## Cu2SnS3 in Cc
RPBE results
V/N: 21.4 A^3/atom
experimental value: volume 20.11 Å³/atom (diffraction)

## manganese oxide (Mn3O4) in I4_1/amd
r²SCANh results
orientation-averaged shear modulus G: 51.5 GPa
E_iso: 139 GPa
orientation-averaged Poisson's ratio: 0.344
elastic stiffness constant C11: 285 GPa
elastic stiffness constant C12: 88.8 GPa
elastic stiffness constant C13: 110 GPa

## CsCl-type CsI in Pm-3m
DFT (PBE) results
transverse optical phonon frequency at the Γ point: 46.5 1/cm
experimental value: zone-centre TO phonon 62 cm⁻¹ (infrared reflectivity oscillator fit)

## CsSbS2 in P2_1/c
rVV10 results
V/N: 32.9 A^3/atom
experimental value: volume 32.64 Å³/atom (diffraction)

## chalcopyrite AgAlSe2 in I-42d, on the r2SCAN structure
hybrid DFT (HSE06) results
calculated min. direct gap: 2.31 eV
experimental value: band gap 2.55 eV (chalcopyrite)

## Heusler Co2MnSi
DFT (PBE) results
formation energy from the elements: -0.43 eV per atom
experimental value: formation enthalpy -169.6 kJ/mol (powder, 298 K, high-temperature direct synthesis calorimetry)

## zinc-blende AlAs in F-43m, on the r2SCAN structure
r²SCANh results
calculated band gap: 2.26 eV
experimental value: band gap 2.2 eV (298 K)

## FeSi-type RuGe
AM05 results
formation energy from the elements: -0.32 eV per atom

## zircon-type YAsO4 in I41/amd
HSEsol results
formation energy from the elements: -2.59 eV per atom

## SrFe12O19 in P63/mmc
DFT (r2SCAN) results
remark: the highest of several in any direction; with HSE06's ε∞
ν_LO(Γ): 733 1/cm

## Cu3Au-type PdAu3
PET-OMat (a learned potential that was trained on PBE), at its own relaxed structure and not DFT's results
V/N: 17.2 A^3/atom

## hexagonal La2O3 in P-3m1
revTPSS results
elastic stiffness constant C33: 125 GPa
elastic stiffness constant C44: 65.8 GPa
elastic stiffness constant C66: 42.6 GPa

## orthorhombic SmCrO3
DFT (PBE) results
remark: in its own antiferromagnetic order; 4f moments left out
magnetization M: 0.00 μ_B/atom

## praseodymium lutetium selenide (PrLuSe3) in Cmcm, based on the r²SCAN-rVV10 crystal structure
r²SCANh results
remark: 4f levels left out
calculated band gap: 1.21 eV
experimental value: band gap 1.56 eV (powder, diffuse reflectance)

## iridium sulfide (IrS2) in Pnma
LAK results
calculated min. direct gap: 0.89 eV
experimental value: optical gap 0.9 eV (300 K, direct)

## Ta4AlC3 MAX phase
r²SCAN+D3 results
V/N: 12.6 A^3/atom
experimental value: volume 12.64 Å³/atom (293 K, diffraction)

## In4(P2S6)3 in P2_1/c
B3LYP results
remark: it relaxed far from the starting structure
calculated band gap: 2.70 eV

## YIG (Y3Fe5O12)
r²SCAN+D4 results
compression modulus: 168 GPa
experimental value: bulk modulus 163.1 GPa (garnet, single crystal, 298 K, from single-crystal stiffnesses)

## wurtzite CdS in P63mc
DFT (r2SCAN) results
V/N: 25.4 A^3/atom
experimental value: volume 25.12 Å³/atom (diffraction)

## PbVO3Cl in Pnma
DFT (r2SCAN) results
formation energy from the elements: -2.06 eV per atom

## Magnéli phase V4O7
revPBE+D3 results
longitudinal sound speed c_l: 8.18 km/s
transverse sound velocity: 4.23 km/s
Debye temperature: 653 K
experimental value: Debye temperature 729 K

## RbAuCl4 in C2/c, on the r2SCAN+rVV10 structure
hybrid DFT (HSE06) results
calculated band gap: 3.18 eV
experimental value: optical gap 2.37 eV (layered ABX4 type, monoclinic, powder absorption spectroscopy)

## niobium aluminum carbide (Nb4AlC3) in P6_3/mmc
r²SCAN0 results
formation energy from the elements: -0.75 eV per atom

## Heusler LiPd2Ge in Fm-3m
RPBE results
V/N: 14.5 A^3/atom

## intermetallic RhPb in P6/mmm
optB88-vdW results
formation energy from the elements: -0.04 eV per atom
experimental value: formation enthalpy -33 kJ/mol (high-temperature direct synthesis calorimetry)

## Ni3TeO6 in R3
DFT (PBEsol) results
longitudinal sound speed c_l: 6.65 km/s
transverse sound velocity: 3.40 km/s
Debye temperature: 522 K

## intermetallic CaMg2Bi2 in P-3m1
hybrid DFT (HSE06) results
V/N: 30.2 A^3/atom
experimental value: volume 29.76 Å³/atom (diffraction)

## rocksalt SrSe in Fm-3m
PET-MAD, harmonic, on a structure that the potential relaxed and DFT didn't results
transverse optical phonon frequency at the Γ point: 137 1/cm
experimental value: zone-centre TO phonon 141 cm⁻¹

## monoclinic PbCrO4
r²SCAN+rVV10 results
elastic stiffness constant C33: 87.6 GPa
elastic stiffness constant C44: 28.1 GPa
elastic stiffness constant C66: 18.3 GPa

## cerium ruthenium phosphide (CeRu4P12) in Im-3
SCAN results
calculated band gap: 0.46 eV
experimental value: band gap 0.08 eV (filled skutterudite, NMR)

## Gd(NO3)(OH)2 in P2_1
DFT (LDA) results
local spin moment on Gd: 6.80 μ_B

## bismuth copper sulfide (BiCu3S3) in P2_12_12_1
vdW-DF-cx results
remark: it relaxed far from the starting structure
calculated band gap: 0.42 eV
experimental value: optical gap 1.4 eV (direct forbidden Tauc fit, optical absorption)